{"formula": "K8Na3Tl13", "sg": "R-3m", "case": "neutral Tl vacancy (next to 5 K, 1 Na and 6 Tl), 24-atom cell", "xc": "r²SCAN", "mean radial shift ⟨Δr⟩ of the defect's first neighbours (negative if inward) [Å]": 0.010, "largest displacement of a host atom [Å]": 0.153}
{"formula": "Pd2Nb", "sg": "I4/mmm, no. 139", "case": "(110) surface, 9.4 Å film", "xc": "HSEsol", "DOS within ~0.2 eV of EF [states/eV per atom]": 0.518}
{"formula": "Ga2Cu4AuAgTe8", "sg": "Imm2, no. 44", "xc": "HSE06", "cell volume per atom [Å³ per atom]": 27.6}
{"formula": "GaInRh3S2", "sg": "R-3m, no. 166", "xc": "PET-OMat-S (machine-learned potential)", "remark": "doubtful: the cell and its end members may not have kept one structure", "excess enthalpy over a mechanical mixture of R-3m Rh3In2S2 and R-3m Rh3Ga2S2 [meV atom⁻¹]": 2.479}
{"formula": "WO3", "sg": "P63/mcm, no. 193", "xc": "PBEsol+SOC", "calculated largest eigenvalue gap in the neighborhood of the Fermi level [eV]": 0.998, "calculated energy of the lowest unoccupied state relative to the highest occupied state [eV]": 0.998, "expt.": "WO3 (P21/c): band gap = 2.7 eV (n-type)"}
{"formula": "ZrY3O", "sg": "R-3m, no. 166", "case": "Ti atom occupying a Zr lattice site (Ti_Zr), 1 in 7", "xc": "r²SCAN", "DOS within ~0.4 eV of EF [states/eV per atom]": 0.901, "spin polarization near the Fermi level [%]": -11.84, "M_tot per cell [Bohr magnetons]": 9.458}
{"formula": "Co4FeGe", "case": "(100)-oriented slab, about 15 Å thick (on the ordered crystal's own axes), with Pt for the outermost Co", "xc": "SOGGA", "DOS within ~0.2 eV of EF [states/eV per atom]": 1.008, "spin polarization near the Fermi level [%]": -48.74, "maximum site-projected spin moment [Bohr magnetons]": 2.598}
{"formula": "Fe6ScGe6", "sg": "P6/mmm, no. 191", "case": "(10-11) surface, 3.8 Å film", "xc": "GGA-PBEsol", "remark": "not the ground state", "workfunction [eV]": 4.53}
{"formula": "CoZr2Sc", "sg": "Pnma, no. 62", "case": "(100) surface, 9.2 Å film", "xc": "HSE06", "remark": "doubtful: it includes the strain energy of another functional's geometry", "surface energy σ [J m-2]": 1.83}
{"formula": "Ga2Rh3V", "sg": "P4/mmm, no. 123", "case": "(110) surface, 8.0 Å film", "xc": "HSE06", "workfunction [eV]": 4.71}
{"formula": "FeVTa6", "sg": "I4/mmm, no. 139", "case": "neutral Fe monovacancy (v_Fe), 32-atom cell", "xc": "r²SCAN", "DOS within ~0.4 eV of EF [states/eV per atom]": 1.053}
{"formula": "Ag4CuAl3", "sg": "P2/m", "case": "neutral Ag vacancy (next to 4 Ag, 4 Al and 4 Cu), 32-atom cell, from the pure elements", "xc": "OFR2", "remark": "doubtful: it includes the strain energy of another functional's geometry", "ΔEf [eV]": 0.85}
{"formula": "BiZr", "sg": "P213, no. 198", "case": "(001) surface, 5.8 Å film", "xc": "GGA-PBEsol", "workfunction [eV]": 4.43}
{"formula": "Ru2YGeSi", "sg": "I4mm, no. 107", "xc": "PET-OMat-S (machine-learned potential)", "remark": "without LO-TO splitting", "highest optical phonon frequency at Γ [1/cm]": 388}
{"formula": "ZrI2", "case": "neutral Zr vacancy in a sheet, 36-atom cell, I-rich", "xc": "r²SCAN", "remark": "doubtful: it includes the strain energy of another functional's geometry", "ΔEf [eV]": -2.31}
{"formula": "PdTiGe", "sg": "P-6m2, no. 187", "xc": "r²SCAN", "cell volume per atom [Å³ per atom]": 15.4, "expt.": "PdTiGe (P-62m): volume = 15.52 Å³/atom (293 K, diffraction)"}
{"formula": "ScY2Mg", "sg": "P4/mmm, no. 123", "xc": "HSE12", "DOS within ~0.2 eV of EF [states/eV per atom]": 0.783, "average vF [10⁵ m/s]": 3.567}
{"formula": "ZnZr3O", "sg": "Cmcm, no. 63", "xc": "LDA", "remark": "doubtful: it includes the strain energy of another functional's geometry", "heat of formation [eV/atom]": -1.42}
{"formula": "HfTeSe4", "sg": "C2/m", "xc": "LDA", "effective mass of electrons [mₑ]": 0.12}
{"formula": "gamma-Ti3O5", "case": "B atom occupying an O lattice site (B_O) (site 1 of 3), 1 in 20", "xc": "r²SCAN", "substitution energy [eV]": 6.51}
{"formula": "Mn2CdBr6", "sg": "C2/m, no. 12", "case": "2D sheet, 1 layer", "xc": "LDA", "VBM depth below vacuum [eV]": 6.07}
{"formula": "Zn2Au2LaMg", "sg": "P-3m1, no. 164", "case": "(10-10) surface, 15.5 Å film", "xc": "r²SCAN", "mean nearest-neighbour distance [Å]": 2.721, "distance between the top and bottom atomic planes of the slab [Å]": 14.21, "shortest nearest-neighbor distance [Å]": 2.518}
{"formula": "Sn5In2", "sg": "Immm, no. 71", "case": "(010) surface, 11.2 Å film", "xc": "GGA-PBEsol", "calculated E_gap [eV]": 0.00}
{"formula": "Ir4MnLa2As3", "sg": "P-4m2, no. 115", "xc": "PBEsol+DMFT", "remark": "not the ground state", "largest long-lived d-shell local moment in the paramagnetic state [Bohr magnetons]": 3.459, "max. instantaneous d moment [Bohr magnetons]": 3.641}
{"formula": "orthorhombic perovskite ZnGeO3", "case": "(100) surface, 10.1 Å film", "xc": "HSE06", "mean nearest-neighbour distance [Å]": 1.870, "distance between the top and bottom atomic planes of the slab [Å]": 9.675, "shortest nearest-neighbor distance [Å]": 1.771}
{"formula": "LaPbO2Cl", "sg": "P21/m", "case": "(001) surface, 15.8 Å film", "xc": "r²SCAN", "surface energy σ [J m-2]": 0.42}
{"formula": "Ag7Au3", "sg": "C2/m, no. 12", "case": "(110) surface, 7.8 Å film", "xc": "r²SCAN", "DOS within ~0.2 eV of EF [states/eV per atom]": 0.286}
{"formula": "Ta4CN", "sg": "C2/m, no. 12", "case": "(010) surface, 7.7 Å film", "xc": "GGA-PBEsol", "workfunction [eV]": 3.74}
{"formula": "TlLi", "sg": "Pm-3m, no. 221", "case": "(110) surface, 16.9 Å film", "xc": "HSE06", "DOS within ~0.2 eV of EF [states/eV per atom]": 0.302}
{"formula": "Bi2SbTe", "sg": "R-3m", "case": "(11-20) surface, 13.8 Å film", "xc": "HSE06", "workfunction [eV]": 4.06}
{"formula": "AlGa6AsSb6", "sg": "Imm2, no. 44", "case": "neutral Al interstitial (Al_i), 28-atom cell, from the pure elements", "xc": "r²SCAN+D4", "remark": "doubtful: it includes the strain energy of another functional's geometry", "ΔEf [eV]": 2.68}
{"formula": "Eu2SeS3", "sg": "Imm2, no. 44", "xc": "PET-OMat-S (machine-learned potential)", "bulk elastic modulus [GPa]": 35}